1. CdHg5Te6 in C2, +2% biaxial strain in the (001) plane: DFT-LDA (remark: doubtful) mean electron effective mass 0.45 m_e
2. orthorhombic HfWC in No. 62: MACE-MPA-0 (machine-learned potential) volume 13.9 Å³/atom
3. LiTaO3 in R-3c, -1.5% uniaxial strain along [1-100]: GGA-PBEsol lowest optical phonon at the zone centre (negative if imaginary) -170.9 cm⁻¹
4. hexagonal RhCo in No. 187: GGA-PBEsol lattice constant a 2.620 Å, lattice constant c 4.138 Å, density 10.93 g/cm³, mean distance to the nearest neighbour 2.563 Å, shortest distance from Rh to its first shell of neighbours 2.563 Å, longest distance from Rh to its first shell of neighbours 2.620 Å
5. enargite Cu₃AsS₄, biaxial ε∥ = -1.6%, (001) plane: PET-MAD-S 1.6 (machine-learned potential) volume 17.7 Å³/atom; vs measured: unstrained Cu3AsS4 (Pmn21): volume 18.37 Å³/atom (diffraction)
6. trigonal YGa₅N₆ in No. 164: r²SCAN volume 10.3 Å³/atom
7. orthorhombic ZrNiSi₂ in No. 31, biaxial ε∥ = +1.5%, (100) plane: GGA-PBEsol lattice constant a 3.802 Å, lattice constant b 5.729 Å, lattice constant c 5.255 Å, density 5.980 g/cm³, mean distance to the nearest neighbour 2.444 Å, shortest distance from Zr to its first shell of neighbours 2.725 Å
8. tetragonal ordered Cd₁.₅Mg₀.₅SnO₃ in No. 99: rVV10 density of states within about 0.4 eV of the Fermi level 0.076 states/eV per atom
9. hexagonal ordered W₀.₅Mo₀.₅SSe in No. 187, -1% uniaxial deformation along [1-100]: PBE+D3(BJ) mean electron effective mass 0.66 m_e
10. ZnO in F-43m, +3.6% shear strain between [001] and [110]: PBE+D4+U (remark: without LO-TO splitting) highest zone-center phonon frequency 395 cm-1; vs measured: ZnO (P63mc): highest zone-centre phonon 552 cm⁻¹ (the silent B1 mode, at 10 K, by inelastic neutron scattering, on a single crystal)
11. monoclinic ZrNb₅C₆ in No. 12: r²SCAN volume 11.5 Å³/atom
12. monoclinic RuCo₂Cu in No. 8, +3% biaxial (100) strain at constant perpendicular cell length: GGA-PBE net magnetic moment 0.99 μB/atom
13. MoReSe₄, 2D form: GGA-PBEsol work function 4.35 eV
14. MgPtAs2 in R3m: PW91 computed band gap 0.00 eV
15. cubic caesium lead bromide: GW (G0W0@PBE) computed smallest direct gap 2.577 eV
16. In2GaAl2Sb5 in Cm: PET-MAD-S 1.6 (machine-learned potential) formation energy -0.24 eV/atom
17. Cu7Zn in P2/m, +1.6% biaxial strain in the (001) plane: GGA-PBE volume 12.5 Å³/atom
18. hexagonal HgBiO₂ in No. 194: PBE+D3(BJ) formation energy -0.62 eV/atom
19. monoclinic ordered Ta₀.₆Nb₀.₄C in No. 12, +2% uniaxial deformation along [010]: r²SCAN lattice constant a 10.44 Å, lattice constant b 3.224 Å, lattice constant c 7.708 Å, density 11.58 g/cm³, mean distance to the nearest neighbour 2.222 Å, shortest distance from C to its first shell of neighbours 2.208 Å
20. RbCa4AsO3 in P-6m2, -1.6% uniaxial strain along [0001]: GGA-PBE volume 24.7 Å³/atom
21. Rb2AgMnF6 in Fm-3m, +0.8% uniaxial strain along [111]: PET-OMat-S (machine-learned potential) volume 16.8 Å³/atom
22. YSc2InN4 in I-4m2, +2.4% biaxial strain in the (110) plane: GGA-PBE computed smallest direct gap 0.590 eV
23. rhombohedral B₂NP in No. 160: GFN1-xTB (tight binding) hole mass (harmonic mean over directions) 0.321 m_e, shear modulus (Hill average) 170.8 GPa, Young's modulus (Hill average) 404.6 GPa, elastic constant C11 412.4 GPa, elastic constant C12 83.89 GPa
24. orthorhombic FePtPdNi in No. 47: SevenNet-0 (machine-learned potential) volume 13.5 Å³/atom